Computed values

Compound	Case	lab value	Method	Highest spin magnetic moment among all atomic sites [μ_B]
CrVO4-type ferric orthophosphate	spins ferromagnetic	FePO4 (Pnma): ordered moment 4.15 μB (for Fe, at 2 K, by neutron diffraction, on a powder)	DFT-r2SCAN	4.187